Simulation summary

Q: What does r2SCAN give for Pd$_2$SnSe$_3$ (P-3m1)?
A: The ⟨q$_{Bader}$⟩(Pd) is 0.08 e, the ⟨q$_{Bader}$⟩(Sn) is 0.87 e and the ⟨q$_{Bader}$⟩(Se) is -0.34 e.

Q: What does r2SCAN give for Co2PdSe4 (C2/m)?
A: The interband ε$_2$ at 3 eV is 10 and the interband ε$_2$ at 5 eV is 6.0.

Task: estimate the r2SCAN+rVV10 result for Rb2LiVSe4 (Fddd).
Answer: energy above the convex hull 0.0 meV atom⁻¹, E$_{coh}$ 3.62 eV atom⁻¹ and mass density 3.77 g cm⁻³

Task: estimate the r2SCAN result for Zr$_2$TiRu$_3$ (P4/mmm).
Answer: atomic volume 16 Å³/atom

Task: estimate the r2SCAN+rVV10 shifted to the HSE06 gap result for Cs$_2$TlInI$_4$ (P2/m).
Answer: direct absorption onset at α = 1 μm⁻¹ 3.58 eV, calculated E$_{onset}$ − E$_g$ 0.42 eV, direct absorption onset at α = 10 μm⁻¹ 4.18 eV, absorption coefficient at 589 nm from direct transitions 0.00 per μm and ideal solar cell efficiency for a 0.5 μm thick absorber with direct absorption only 1.2 %

Q: What does r2SCAN give for PdPtAuZn (P4mm)?
A: The L* is 82, the a* is 1, the CIE 1976 b* coordinate is 6 and the C* value in CIELAB color space is 6.

Q: What does r2SCAN give for IrPtAl2 (P4/mmm)?
A: The L* is 75, the a* is 2, the CIE 1976 b* coordinate is 8 and the C* value in CIELAB color space is 8.

Q: What does r2SCAN give for Y4Sn2N (I4/mmm)?
A: The number of electrons in occupied 2p states per N atom is 4.1 and the occupied N 2p band center relative to the Fermi level is -4.06 eV.

Task: estimate the r2SCAN result for LaCu$_2$Zn$_9$ (I4$_1$/amd).
Answer: partial DOS of La 5d states at E$_F$ per eV and La atom 0.81, partial DOS of La 4f states at E$_F$ per eV and La atom 0.075, partial DOS of Cu 3d states at E$_F$ per eV and Cu atom 0.066 and partial DOS of Zn 3d states at E$_F$ per eV and Zn atom 0.005

Q: What does GW (G0W0 from r2SCAN) give for HgC$_{10}$N$_2$H$_8$Br$_2$ (Cmmm)?
A: The calculated bandgap is 3.8 eV.

Task: estimate the r2SCAN result for La$_2$Ni$_4$AuP$_3$ (P-4m2).
Answer: average Bader volume of La 19.4 Å³, average Bader volume of Ni 12.4 Å³, average Bader volume of Au 19.4 Å³ and average Bader volume of P 17.8 Å³

Q: What does r2SCAN give for KCuCoSe3 (P21/m)?
A: The nearest-neighbour Cu–Se distance is 2.36 Å, the nearest-neighbour Co–Se distance is 2.37 Å and the nearest-neighbour K–Se distance is 3.32 Å.

Task: estimate the r2SCAN result for Y$_5$ZnSe$_4$ (I4/m).
Answer: partial DOS of Y 4d states at E$_F$ per eV and Y atom 0.45, partial DOS of Zn 3d states at E$_F$ per eV and Zn atom 0.011 and partial DOS of Se 4p states at E$_F$ per eV and Se atom 0.064

Q: What does r2SCAN give for Na$_4$In$_3$AsS$_8$ (R-3m)?
A: The nearest-neighbour As–S distance is 2.62 Å, the nearest-neighbour In–S distance is 2.63 Å and the nearest-neighbour Na–S distance is 2.87 Å.

As measured, MnGa2S4 (I-4) has a band gap of 3.47 eV (single crystal, in the basal plane, spectroscopic ellipsometry).
Q: What does HSE06 give for defect chalcopyrite MnGa$_2$S$_4$?
A: The calculated direct band gap is 3.52 eV.

Task: estimate the r2SCAN result for La$_3$Mg$_2$Ag$_4$ (C2/m).
Answer: interband ε$_2$ at 3 eV 6.3 and interband ε$_2$ at 5 eV 4.9

Task: estimate the HSE06 result for MnSbO$_4$ (Pbcn).
Answer: calculated bandgap 2.2 eV

Task: estimate the r2SCAN result for NiRhPdPt (I-4m2).
Answer: d ln M/d ln V 1.04 and modulus of hydrostatic compression 224 GPa

Q: What does r2SCAN give for NiAuSe$_2$ (R-3m)?
A: The partial DOS of Ni 3d states at E$_F$ per eV and Ni atom is 0.28, the partial DOS of Au 5d states at E$_F$ per eV and Au atom is 0.070 and the partial DOS of Se 4p states at E$_F$ per eV and Se atom is 0.35.

Task: estimate the r2SCAN+rVV10 result for MnCrS$_4$ (P2/m).
Answer: R(450 nm) 38 %, R(550 nm) 35 %, R(633 nm) 34 % and R(650 nm) 34 %

Task: estimate the r2SCAN result for MgRuZn4 (Immm).
Answer: bulk modulus K 119 GPa

Task: estimate the r2SCAN+rVV10 result for Sr$_4$TeS$_3$ (R-3m).
Answer: electron effective mass in the ab plane 0.40 m₀ and effective mass of electrons along the crystallographic c axis 0.42 m₀

Q: What does r2SCAN+rVV10 give for LaSe$_2$ (Pma2)?
A: The nearest-neighbour spacing d(Se–Se) is 2.70 Å and the nearest-neighbour La–Se distance is 3.00 Å.

Task: estimate the r2SCAN+rVV10 result for YAgTeS (P2$_1$).
Answer: average Bader volume of Ag 21.6 Å³, average Bader volume of Y 15.2 Å³, average Bader volume of Te 36.4 Å³ and average Bader volume of S 27.9 Å³

Q: What does r2SCAN+rVV10 give for CsPbAsS4 (P21)?
A: The energy above the convex hull is 0.0 meV atom⁻¹, the E$_{coh}$ is 3.44 eV atom⁻¹, the mass density is 4.46 g cm⁻³ and the formation energy E$_f$ calculated with spin–orbit coupling (SOC) is -0.657 eV atom⁻¹.

Task: estimate the r2SCAN result for CrRh$_2$Ir (Ama2).
Answer: average Bader volume of Cr 9.2 Å³, average Bader volume of Rh 14.4 Å³ and average Bader volume of Ir 16.2 Å³

Task: estimate the r2SCAN + spin-orbit coupling result for CdIn$_2$SnBr$_6$ (P4mm).
Answer: valence-band spin-splitting energy 0.00 meV, valence-band spin-splitting coefficient α 0.11 eV Å, spin splitting Δ$_{CB}$ 0.00 meV and linear spin-splitting coefficient of the conduction band 0.07 eV Å

Q: What does HSE06 give for Co3Ni3Ir (P63/m)?
A: The calculated bandgap is 0.0 eV.

Task: estimate the r2SCAN+rVV10 result for Ir2Te2BrCl (Pmm2).
Answer: N(E$_F$) including spin-orbit coupling 0.05 per eV per atom

Q: What does r2SCAN give for TaNb$_2$Ru (P4/mmm)?
A: The interband ε$_2$ at 0.5 eV is 80, the interband ε$_2$ at 0.75 eV is 72, the interband ε$_2$ at 1 eV is 54, the interband ε$_2$ at 1.25 eV is 43, the interband ε$_2$ at 1.5 eV is 38 and the interband ε$_2$ at 2 eV is 26.

Task: estimate the r2SCAN result for the 193Ir Mössbauer spectrum of Mn2Ni2IrPtAl2 (P-4m2).
Answer: Ir Mössbauer isomer shift with respect to iridium metal 0.47 mm/s

Q: What does r2SCAN+rVV10 give for Rb$_2$OsBr$_2$Cl$_4$ (Fmmm)?
A: The magnitude of the spin contribution to the osmium magnetic moment in the presence of SOC is 1.08 μ_B.